Computed values

We ran DFT (PBEsol) on a thin film exposing the (0001) face of Ti₃Pb intermetallic (about 10 Å thick, with indium in place of the outermost lead) and found that its density of states within about 0.2 eV of the Fermi energy is 1.311 states/eV per atom, its near-EF spin polarization is 12.47 % and its maximum spin magnetic moment on a single atom is 0.502 Bohr magnetons.
When Sr_{Ba} in barium platinum silicide BaPtSi₃ in I4mm, No. 107 (1 in every 5 substituted) is calculated with DFT (PBEsol), the density of states within about 0.4 eV of the Fermi energy is 0.315 states/eV per atom.
When the (010) facet of rubidium ruthenium germanide RbRu₂Ge₂ in Fddd, No. 70 (5.3 Å thick layer) is calculated with optB88-vdW, the theoretical E_gap is 0.00 eV.
When a free-standing 2D crystal of CdCl2-type manganese(II) chloride (layer number N = 1) is calculated with HSEsol (remark: not the ground state), the IP is 7.77 eV.
When a neutral O vacancy (site 2 of 4) in BaSr2Ti3O9 in Cmmm (30-atom cell, from the pure elements) is calculated with DFT (PBE), the formation energy E_f is 5.19 eV.
We ran DFT-LDA on Mn_{Cu} in AlCu intermetallic in R-3m, No. 166 (1 in every 16 substituted) and found that its length of lattice vector a is 2.718 Å, its unit-cell edge length c is 12.09 Å, its ⟨dNN⟩ (dopant site, 12-fold coordination) is 2.634 Å and its per-atom volume change ΔV/V0 is -0.487 %.
When a free-standing 2D crystal of brucite-type H₂O₂Zn (4-layer) is calculated with r2SCAN+D3(BJ)-ATM, the cleavage energy Ecl is 0.57 J m-2.
When the (010) facet of niobium tungsten vanadium oxide Nb₂WVO₈ in Cmm2, No. 35 (6.8 Å thick layer) is calculated with HSE03 (remark: not the ground state; doubtful: this k-mesh is coarse for a metal), the work function Φ is 4.87 eV.
When tetragonal lead titanate is calculated with DFT (r2SCAN), the V/N is 12.9 Å^3/atom. In the lab, it shows a volume of 12.67 Å³/atom (158 K, diffraction).
When rutile tin dioxide(110) in P4₂/mnm, No. 136 (13.5 Å thick layer) is calculated with MACE-MPA-0+D3(BJ) (machine-learned potential), the surface energy is 1.36 J m-2.
When the (001) surface of Ni in Fm-3m (8.7 Å film) is calculated with EAM (force field), the surface energy is 1.57 J m-2. Experiment gives Ni (Fm-3m) a mean surface energy of 2.28 J/m².
When cubic lutetium dihydride(111) (5.8 Å thick layer) is calculated with DFT (PBE), the surface energy is 0.89 J m-2.
When neutral V_{Cs} in Cs₂FH in R-3m, No. 166 (28-atom supercell, elemental reference states) is calculated with PET-OMat-S (machine-learned potential), the formation energy E_f is 1.94 eV.
We ran HSE06@PBE on the tin silicide SnSi₂ in I-4m2, No. 119 and found that its theoretical E_gap is 0.77 eV.
When P_{S} in NbSSe in R3m, No. 160 (x_P = 25%) is calculated with DFT (r2SCAN), the density of states within about 0.4 eV of the Fermi energy is 0.557 states/eV per atom.
We ran DFT (PBE) on neutral Oᵢ in rocksalt titanium nitride in Fm-3m, No. 225 (32-atom supercell, Ti-rich conditions) (remark: doubtful: it includes the strain energy of another functional's geometry) and found that its formation energy E_f is 3.10 eV.
When neutral V_{Na} in rocksalt sodium fluoride in Fm-3m, No. 225 (32-atom supercell) is calculated with PW91, the total spin magnetic moment of the cell is 1 Bohr magnetons and the maximum spin magnetic moment on a single atom is 0.096 Bohr magnetons.
We ran HSE06@PBE on Ta₂O₅ (tantalum pentoxide) in C2/m, No. 12 and found that its theoretical largest spacing between adjacent energy levels near the Fermi level is 5.014 eV and its theoretical E_LUMO − E_HOMO is 5.014 eV. Measurements on Ta2O5 (phase not stated) find a band gap of 3.85 eV (crystalline).
When the (100) facet of TaZrCu intermetallic in I4mm, No. 107 (4.3 Å thick layer) is calculated with DFT (PBE), the work function Φ is 3.46 eV.
When RuCu₄Al₁₀ intermetallic in R-3m, No. 166 is calculated with DFT (PBE) (remark: doubtful: it includes the strain energy of another functional's geometry), the formation energy from the elements is -0.16 eV/atom.
When a free-standing 2D crystal of orthorhombic tungsten ditelluride (2-layer) is calculated with rev-vdW-DF2, the density of states within about 0.2 eV of the Fermi energy is 0.188 states/eV per atom.
We ran PET-OMAD-S (machine-learned potential) on the (100) surface of LaRu2As2 in I4/mmm (8.4 Å film) and found that its surface energy is 1.41 J m-2.
We ran DFT (r2SCAN) on the lithium tantalum niobium oxide Li₂TaNbO₆ in R3, No. 146 and found that its length of lattice vector a is 5.136 Å and its unit-cell edge length c is 13.84 Å.
When a free-standing 2D crystal of CPbSSi in R3m, No. 160 (2-layer) is calculated with revPBE+D3(BJ)+SOC, the directionally averaged hole effective mass (harmonic mean) is 0.560 m_e.